DFT results

At the GFN1-xTB (tight binding) level, In3P2As [Imm2] (+4.5% uniaxial strain along [100]) shows an energy relative to the unstrained cell of 9.920 meV/atom and a uniaxial stress, positive in tension of 2.637 GPa.
According to r²SCAN, Rb2KAsF6 [Fm-3m] has a lattice constant a of 9.075 Å, a density of 3.546 g/cm³, a mean distance to the nearest neighbour of 2.325 Å, a shortest distance from F to its first shell of neighbours of 2.047 Å and a longest distance from F to its first shell of neighbours of 2.047 Å.
At the GGA-PBE level, a sheet of HfZrSe2Te2 (+6% uniaxial strain along a shortest lattice vector, other dimensions held) shows a mean distance to the nearest neighbour of 2.767 Å, a height between the outermost atoms of 3.589 Å, a shortest distance from Se to its first shell of neighbours of 2.679 Å and a longest distance from Se to its first shell of neighbours of 2.753 Å.
At the HSE level, CuO₂Zn [P6̄m2] (remark: doubtful) shows a largest spin moment on one atom of 0.164 μB.
At the GGA-PBE level, CoCu₂Ni₄Pt [P3m1] (under 2.5 GPa pressure) shows a density of states within about 0.4 eV of the Fermi level of 1.174 states/eV per atom, a spin polarisation near the Fermi level of -63.35 % and a largest spin moment on one atom of 1.715 μB.
According to r²SCAN, N₃NbTi₂ [Immm] has a density of states within about 0.2 eV of the Fermi level of 0.404 states/eV per atom.
According to r²SCAN, TlO4Cl [F-43m] has a mean electron effective mass of 0.80 m_e.
At the PBE+U level, manganese(IV) oxide [Pa3̄] (ferromagnetically ordered) shows a net magnetic moment of 1.00 μB/atom.
According to CHGNet 0.3.0 (machine-learned potential), MnCoB2 [Pmn21] (-2.4% uniaxial strain along [001]) has a volume of 8.0 Å³/atom.
At the GGA-PBEsol level, CuAu-I ordered Ga₀.₅In₀.₅As [P4̄m2] (+0.5% (001) biaxial strain) shows a volume of 25.5 Å³/atom.
According to GGA-PBEsol, GaBP2 [P-4m2] (on the lattice of InBP2) (remark: without LO-TO splitting) has a highest zone-center phonon frequency of 594 cm-1.
According to WC, CrN₂Zr [P6̄m2] (remark: not the ground state) has a net magnetic moment of 0.73 μB/atom.
At the GFN1-xTB (tight binding) level, As₄In₅N [I4̄m2] shows a volume of 25.1 Å³/atom.
According to GGA-PBEsol, ordered In₀.₇₅Ga₀.₂₅N [Pm] (-1% (001) biaxial strain) has a volume of 14.2 Å³/atom.
According to WC, BiLiPb [F4̄3m] has a density of states within about 0.2 eV of the Fermi level of 0.264 states/eV per atom and a mean Fermi velocity of 5.361 10⁵ m/s.
At the GGA-PBEsol level, manganese monotelluride [I4̄m2] shows a volume of 29.3 Å³/atom. Measurements on MnTe (P63/mmc) find a volume of 25.70 Å³/atom (300 K, diffraction).
According to SCAN, Be₂ScSi₂Ta [P3̄m1] (under 4 GPa pressure) has a calculated band gap of 0.00 eV.
At the GGA-PBEsol level, Ag₃Sb [Pmm2] (uniaxial ε_[100] = +1.6%, ε⊥ = 0) shows a density of states within about 0.2 eV of the Fermi level of 0.280 states/eV per atom, a mean Fermi velocity of 9.173 10⁵ m/s, an energy relative to the unstrained cell of 1.836 meV/atom and a uniaxial stress, positive in tension of 1.840 GPa.
At the TPSS level, WC-type vanadium(IV) carbide shows a net magnetic moment of 0.34 μB/atom.
At the optB86b-vdW level, a nanosheet of chromic bromide (+1% in-plane biaxial strain) shows an ionization energy of 6.39 eV.
At the GW (G0W0@PBE) level, ZrOS [P-4m2] (at 10 GPa) shows a calculated band gap of 2.66 eV.
According to PBE+D3(BJ), 3R-indium(II) selenide (uniaxial ε_[112̄0] = +2.25%, ε⊥ = 0) has a mean distance to the nearest neighbour of 2.667 Å, a shortest distance from In to its first shell of neighbours of 2.666 Å and a longest distance from In to its first shell of neighbours of 2.801 Å.
According to GGA-PBE, C₇Fe₂Lu₅ [Cmmm] has a lattice constant a of 7.625 Å, a lattice constant b of 13.79 Å and a lattice constant c of 3.402 Å.
According to MACE-MPA-0 (machine-learned potential), Fe3Mn2Ni7 [Pmmm] has a volume of 11.5 Å³/atom.
At the GGA-PBEsol level, Ba₃HfO₉Ti₂ [P4/mmm] shows a volume of 13.2 Å³/atom.
According to GGA-PBE, CuPt-ordered Ga2PAs [R3m] has a lattice constant a of 3.976 Å, a lattice constant c of 19.49 Å, a density of 4.579 g/cm³ and a mean distance to the nearest neighbour of 2.411 Å.
According to PBE0@PBE, ordered InGa₀.₅Al₀.₅S₃ [P6̄m2] has a calculated smallest direct gap of 2.009 eV.
At the PET-OMat-S (machine-learned potential) level, C₂SiTi [P6₃mc] shows a lowest optical phonon at the zone centre (negative if imaginary) of 87.13 cm⁻¹.
At the GLLB-SC level, O₆PbSnSr₂ [I4/m] (under 6 GPa pressure) shows a mean electron effective mass of 0.32 m_e.
At the GGA-PBE level, ordered Sn₀.₂Si₀.₃Ge₀.₅ [R3m] shows a lattice constant a of 4.132 Å, a lattice constant c of 50.83 Å, a density of 4.539 g/cm³, a mean distance to the nearest neighbour of 2.475 Å, a shortest distance from Ge to its first shell of neighbours of 2.436 Å and a longest distance from Ge to its first shell of neighbours of 2.598 Å.
According to HSEsol, a nanosheet of hafnium nitride iodide (+1% in-plane biaxial strain) has a calculated band gap of 1.85 eV.
According to GGA-PBE, a nanosheet of ordered W₀.₅Mo₀.₅S₂ has a formation energy of -0.69 eV/atom.